Simulation summary

Crystal; Symmetry; Case; Method; Remark; Highest zone-center phonon [cm⁻¹]; experiment
SnPbO2; P4mm; -4.5% biaxial strain in the (001) plane; r2SCAN+rVV10; without LO-TO splitting; 537; -
Ga5AlAs6; Cm; -; PET-OMat-S (machine-learned potential); without LO-TO splitting; 350; -
P; Cmce; +1.6% biaxial strain in the (010) plane; PBE+D3(BJ); without LO-TO splitting; 449; unstrained P (orthorhombic A17 black phosphorus, Cmce): highest zone-centre phonon = 467 cm⁻¹ (Raman)
Fe3CoPt3Ni5; Pmm2, #25; -; EAM (force field); without LO-TO splitting; 279; -
rock-salt VC; Fm-3m, #225; (001) plane strained biaxially by +2%; r²SCAN; without LO-TO splitting; 558; -
GaAlO3; R-3; +0.8% biaxial strain in the (0001) plane; PBE; without LO-TO splitting; 674; -
K3W4O12; Im-3m; -; PET-OMAD-S (machine-learned potential); without LO-TO splitting; 804; -
B1 GeC; -; (001) plane strained biaxially by +3%; LDA; without LO-TO splitting; 369; -
SbInS2; P-6m2, #187; -; MACE-MPA-0 (machine-learned potential); without LO-TO splitting; 280; -
ordered MgHf0.5Zr0.5O3; Fm-3m, #225; -; PBEsol; without LO-TO splitting; 920; -
ordered MoSe0.5Te1.5; P3m1, #156; ε_[0001] = -2%, uniaxial; rVV10; without LO-TO splitting; 296; -
Hf3ZrC4; P4/mmm; -; PET-MAD-S 1.6 (machine-learned potential); without LO-TO splitting; 602; -
HfCoSiGe; Pm, #6; -; MACE-MPA-0 (machine-learned potential); without LO-TO splitting; 418; -
ordered LiBr0.75Cl0.25; Pm-3m, #221; -; PBE; without LO-TO splitting; 206; -
Al4TeSe2S; P3m1; -; SevenNet-l3i5+D3(BJ) (machine-learned potential); without LO-TO splitting; 512; -
2H-WSe2; P63/mmc; +2% biaxial strain in the (0001) plane; rev-vdW-DF2; without LO-TO splitting; 294; unstrained WSe2 (P63/mmc): highest zone-centre phonon = 310 cm⁻¹ (resonant Raman scattering)
NbNiSi; F-43m; at 6 GPa; PBEsol; without LO-TO splitting; 323; -
Ga3AlN3P; P3m1, #156; -; PET-MAD-S 1.6 (machine-learned potential); without LO-TO splitting; 779; -
hexagonal WSi2; P6422; -; r²SCAN; without LO-TO splitting; 420; WSi2 (I4/mmm): highest zone-centre phonon = 450 cm⁻¹ (film, Raman scattering)
ordered Na0.5Li0.5Ba3N; P-6m2, #187; -; MACE-MPA-0 (machine-learned potential); without LO-TO splitting; 295; -
Bi2O2Se; I4/mmm; +3.6% biaxial strain in the (110) plane, other dimensions held; PET-OMAD-S (machine-learned potential); without LO-TO splitting; 403; -
Na2BiAsSnS6; P3, #143; -; MACE-MPA-0 (machine-learned potential); without LO-TO splitting; 317; -
L10 NiFe; P4/mmm, #123; (100) plane strained biaxially by -1.5%; PBEsol; without LO-TO splitting; 316; -
Na4AsBr; I4/mmm, #139; (001) plane strained biaxially by -3%; LDA; without LO-TO splitting; 239; -